Formula, Symmetry, Case, Theory, Remark, Result, observed
BaGaSbF, P4/nmm, -, PET-MAD-S 1.6 (machine-learned potential), -, lowest optical phonon at the zone centre (negative if imaginary) 55.22 cm⁻¹, -
Cd₅SSeTe₃, P1, "In_Cd center (next to 1 S, 2 Se and 1 Te), 1-in-15 replacement", WC, -, theoretical gap between filled and empty levels 0.000 eV, -
(1 0 0)-oriented ordered GeS₀.₅Te₀.₅ surface, P2₁/m, 17.3 Å thin film, LDA, -, ionization potential 4.73 eV, -
CaWO₄, I4₁/a, "Ru_Ca center, dopant: Ru, 25%", mBJ, -, theoretical widest gap near the Fermi level 1.858 eV; theoretical gap between filled and empty levels 1.858 eV, -
LaNi9In2, P4/mbm, "(100) surface, 4.1 Å film", r2SCAN, -, magnetic moment 0.37 μB/atom, -
(1 0 0)-oriented Sc₂Pd₂Ag surface, P4/mbm, 14.7 Å thin film, PBEsol, -, surface energy 1.56 J/m2, -
wurtz-stannite Cu₂CdSiS₄, -, -, GW (G₀W₀@r²SCAN), -, theoretical widest gap near the Fermi level 1.757 eV; theoretical gap between filled and empty levels 1.757 eV, "band gap 2.45 eV (wurtz-stannite, 300 K, indirect)"
(1 0 0)-oriented NiBi surface, Cmcm, 7.4 Å thin film, LDA, -, density of states within about 0.2 eV of the Fermi level 0.801 states/eV per atom, -
NbWMn₄, F-43m, "Mo_W center, 1-in-4 replacement", PBEsol, doubtful, net spin moment of the cell 1.265 μB, -
Zr₅Mo, P-1, -, r2SCAN, -, theoretical band gap 0.00 eV, -
PtAg₅, P-62m, -, PBEsol, -, density of states within about 0.2 eV of the Fermi level 0.300 states/eV per atom; shear modulus (Hill average) 40.50 GPa; Young's modulus (Hill average) 110.8 GPa; elastic constant C11 198.5 GPa; elastic constant C12 120.5 GPa; elastic constant C13 97.51 GPa, -
(11-20)-oriented NaTmS₂ surface, R-3m, 3.9 Å thin film, r2SCAN, -, electron affinity 4.96 eV, -
ZnPVO₅, C2/c, -, HSE06, -, theoretical widest gap near the Fermi level 2.635 eV; theoretical gap between filled and empty levels 2.635 eV; largest spin moment on one atom 1.627 μB, -
PbZrO3, P21/c, "(001) surface, 11.3 Å film", r²SCAN+rVV10, -, ionization potential 5.91 eV, -
(1 0 0)-oriented ScBiO₃ surface, Pnma, 8.8 Å thin film, HSE06, -, surface energy 0.87 J/m2, -
(1 1 0)-oriented Y₅Pd₄In surface, P4/mmm, 4.9 Å thin film, HSE06, doubtful: it includes the strain energy of another functional's geometry, surface energy 0.99 J/m2, -
MnS₆F₂, C2/m, -, HSE12s, not the ground state, hole mass (harmonic mean over directions) 2.173 m_e; largest spin moment on one atom 4.508 μB, -
Mo₂Rh₃Co₃, P-6m2, "Co_Mo× center (site 2 of 2), 24-site supercell", SOGGA, -, density of states within about 0.4 eV of the Fermi level 0.932 states/eV per atom; spin polarisation near the Fermi level -16.78 %; net spin moment of the cell 11.34 μB; largest spin moment on one atom 1.944 μB, -
Ni₇Al₃, C2/m, "Al_Ni× center (site 2 of 4), 30-site supercell", HSE06, -, density of states within about 0.4 eV of the Fermi level 0.343 states/eV per atom, -
TaMo₈, I4/mmm, "W_Mo center (next to 6 Mo and 2 Ta), 1-in-24 replacement", r2SCAN, -, lattice constant a 9.502 Å; lattice constant c 3.167 Å; mean distance from the doped site to its 8 nearest neighbours 2.742 Å; change in volume per atom 0.056 %, -
Sb₂SSeTe, C2/m, -, r²SCAN+D3(BJ), -, lattice constant a 19.77 Å; lattice constant b 4.064 Å; lattice constant c 7.030 Å; density 5.698 g/cm³; mean distance to the nearest neighbour 2.828 Å; β of the conventional cell 95.72 °, -
Zr₃Ir₂RhAl₃, P31m, "Cᵢ× center, 27 atoms per supercell, pure elements as reference", r²SCAN+SOC, doubtful: it includes the strain energy of another functional's geometry, formation energy 0.94 eV, -
ZnCN₂, R-3m, -, evGW0@r²SCAN, -, theoretical band gap 4.23 eV, ZnCN2 (I-42d): band gap 4.32 eV (indirect gap)
(1 1 0)-oriented Ir₅CuAl₄ surface, P4/mmm, 8.4 Å thin film, PBEsol, -, work function 5.14 eV, -
(1 1 0)-oriented TaAu₂Cu surface, P4mm, 6.1 Å thin film, r²SCAN+SOC, -, work function 4.64 eV, -
Ir4ZnSn7, Fd-3m, far pair, r²SCAN+SOC, doubtful, density of states within about 0.4 eV of the Fermi level 0.490 states/eV per atom, -
ordered SnSe₀.₅Te₀.₅, Pmc2₁, -, r2SCAN, -, bulk modulus 21 GPa, -
TlAu₃O₆, C2/m, "2D slab, number of layers: 2", r²SCAN+rVV10, -, cleavage energy 0.58 J/m2, -
Hg₄Zn₃Se₂Te₅, Cm, -, HSE06, -, theoretical gap between filled and empty levels 0.065 eV, -
AuZn₄Ga, P4/mmm, "Si_Ga center, 1-in-4 replacement", r²SCAN-L, doubtful: it includes the strain energy of another functional's geometry, substitution energy 0.67 eV, -
K2NiF4-type Sr₂RuO₄, -, "P_O center (next to 1 Ru), 1-in-20 replacement", r²SCAN+rVV10, -, density of states within about 0.4 eV of the Fermi level 0.569 states/eV per atom, -
(1 0 0)-oriented Ca₄GeS₅ surface, I4, 4.4 Å thin film, PBEsol, -, theoretical band gap 1.06 eV, -